DFT results

At the AM05 level, a neutral Si_Ge center (6-fold site) in ordered Sn0.5Ge1.5SiN4 [No. 12] (28-atom supercell, referenced to the pure elements) (remark: doubtful: it includes the strain energy of another functional's geometry) shows a formation energy of -2.71 eV.
According to r2SCAN meta-GGA, a Mg_Ca center in Ca2LaIn9 [No. 123] (1 in every 4 substituted) has a substitution energy of 1.51 eV.
According to rMS-RPBEl, the (111) cubic Cs2HfBr6 surface (12.4 Å thin film) has an electron affinity of 2.60 eV.
According to DFT-LDA, Mg3CdHgSeTe4 [Cm] (remark: doubtful: it includes the strain energy of another functional's geometry) has a formation energy of -0.63 eV/atom.
At the DFT (PBEsol) level, a neutral Li_i center in GaSb (32-atom supercell, Sb-rich conditions) shows a formation energy of -0.12 eV.
According to DFT (PBEsol), a thin film exposing the (010) face of BaZnP (approximately 12 Å thick, indexed in the ordered unit cell, with Cd on the outermost Zn sites) has an electron affinity of 2.88 eV.
According to PET-MAD-S 1.6 (machine-learned potential), the (101) Ti5AlPb2 surface [No. 140] (11.6 Å thin film) has a surface energy of 1.61 J/m2.
According to r²SCAN+rVV10, a neutral V_In center in CoPdAu2In [No. 156] (30-atom supercell) has a density of states within about 0.4 eV of the Fermi level of 0.456 states/eV per atom, a net spin moment of the cell of 0.089 μB and a largest spin moment on one atom of 2.154 μB.
At the DFT-LDA level, a neutral Pd_i center in Pd13Tl9 [No. 164] (44-atom supercell) shows a density of states within about 0.4 eV of the Fermi level of 0.381 states/eV per atom.
According to PET-OMAD-S (machine-learned potential), Mg2YAu [No. 63] has a lowest optical phonon at the zone centre (negative if imaginary) of 59.18 cm⁻¹.
According to DFT (PBEsol), the (100) surface of Sc3Se [I-4] (11.0 Å film) has a density of states within about 0.2 eV of the Fermi level of 1.364 states/eV per atom.
According to DFT (PBEsol), the (110) surface of Pt2Ni5Ga2 [C2/m] (6.8 Å film) has a surface energy of 2.32 J/m2.
According to HSE06 hybrid DFT, a neutral Rb vacancy in Rb2NiBr4Cl2 [I4/mmm] (36-atom cell, from the pure elements) (remark: doubtful: it includes the strain energy of another functional's geometry) has a formation energy of 5.30 eV.
According to HSE12s, SrPdGa4 [No. 63] has a computed band gap of 0.00 eV.
According to DFT (PBEsol), MgLi2SiSeS3 [No. 8] has a density of 2.444 g/cm³, a mean distance to the nearest neighbour of 2.259 Å, a lattice constant a of 7.746 Å, a lattice constant b of 7.658 Å, a lattice constant c of 6.710 Å and a β of the conventional cell of 124.5 °.
According to rVV10, a Ta_Ag center in delafossite AgInO2 [No. 166] (1 in every 7 substituted) has a net spin moment of the cell of 1.979 μB and a largest spin moment on one atom of 1.041 μB.
At the HISS level, the (11-20) ordered In0.25Al0.75P0.25As0.75 surface [No. 160] (6.1 Å thin film) shows an ionization potential of 6.07 eV.
At the PET-OMat-S (machine-learned potential) level, MoPt8 [No. 139] shows an elastic constant C44 of 104.9 GPa, a Poisson's ratio (Hill average) of 0.356, a longitudinal speed of sound in a polycrystal of 4.229 km/s, a transverse speed of sound in a polycrystal of 2.001 km/s and an elastic Debye temperature of 268.7 K.
According to HSE06 hybrid DFT, Mn3FeSe4F4 [No. 156] has a magnetic moment of 1.42 μB/atom.
According to r2SCAN meta-GGA, the (10-10) O3-LiMoO2 surface (5.6 Å thin film) has a mean distance to the nearest neighbour of 1.922 Å, a distance between the film's outermost nuclei of 5.044 Å and a shortest distance between two atoms of 1.785 Å.
According to HSE06 hybrid DFT, the (100) MgPt2In surface [No. 139] (6.2 Å thin film) has a density of states within about 0.2 eV of the Fermi level of 0.363 states/eV per atom.
At the r2SCAN meta-GGA level, a Zn_Pd center (11-fold site) in VPd5As [No. 123] (1 in every 20 substituted) shows a density of states within about 0.4 eV of the Fermi level of 0.540 states/eV per atom, a spin polarisation near the Fermi level of 49.38 %, a net spin moment of the cell of 9.369 μB and a largest spin moment on one atom of 2.176 μB.
According to CAM-B3LYP, BiO2 [P-1] has a computed widest gap near the Fermi level of 5.016 eV and a computed gap between filled and empty levels of 5.016 eV. Measurements on BiO2 (C2/c) find an optical gap of 2.0 eV (at an unstated temperature).
At the r2SCAN meta-GGA level, a N_O center in FrYO2 [No. 194] (1 in every 16 substituted) shows a substitution energy of 5.46 eV.